First-principles data

Q: What does diffusion Monte Carlo on cohesion (with LDA's fixed nodes) give for PNF2 (Cmc2_1, orthorhombic)?
A: The DMC atomization energy per atom is 4.39 eV atom⁻¹.

Task: estimate the DFT-r2SCAN result for AlVTi2 (Cmcm, orthorhombic).
Answer: D_calc 4.49 g/cm³, decomposition energy ΔE_d (compound minus competing phases) 3 meV atom⁻¹, cohesive energy E_c 4.69 eV atom⁻¹ and total DOS at the Fermi energy 0.56 per eV per atom

Task: estimate the r²SCAN+U result for a (11-20) slab of MnSrO2 (P3m1, trigonal).
Answer: surface energy σ 0.7 J m-2

Task: estimate the DFT-r2SCAN result for ZrNbMoN5 (P4mm).
Answer: cell volume per atom 14 Å³ per atom

Q: What does DFT-HSE06 give for CoLaO3 (C2/c, monoclinic)?
A: The calculated smallest direct gap is 2.63 eV, the D_calc is 7.21 g/cm³ and the decomposition energy ΔE_d (compound minus competing phases) is 2 meV atom⁻¹.
When CoLaO3 (R-3c) is measured, the density is 7280 kg/m³ (298 K, theoretical density from lattice constants). When CoLaO3 (rhombohedral distorted perovskite, R-3c) is measured, the band gap is 0.6 eV.

Q: What does DFT-r2SCAN give for Cu4Nb (C2/m, monoclinic)?
A: The net spin moment is 0.0 μB per atom.

Task: estimate the DFT-r2SCAN result for Mo2NiPt3 (Cm).
Answer: cell volume per atom 14 Å³ per atom

Q: What does DFT-r2SCAN give for a (100) slab of IrCo3Zn2S8 (P-43m, cubic) (no spin)?
A: The surface energy σ is 0.9 J m-2.